Calculated properties

| Formula | Space group | System | Functional | Calculated smallest direct gap [eV] | experimental value |
|---|---|---|---|---|---|
| InScAl2O6 | P21/c | - | r2SCAN | 2.784 | - |
| θ-Al2O3 | - | - | WC | 4.572 | Al2O3 (corundum, R-3c): band gap = 9.1 eV (300 K, normal-incidence specular reflectance) |
| tetragonal BiOI | P4/nmm, tetragonal | nanosheet, 2 layers | r2SCAN+D3(BJ) | 2.276 | bulk BiOI (P4/nmm): smallest direct gap = 1.94 eV (298 K, optical absorption) |
| ZrSe2(100) surface | P21/c, monoclinic | 6.4 Å film | HSE06 | 0.594 | bulk ZrSe2 (P-3m1): smallest direct gap = 1.61 eV |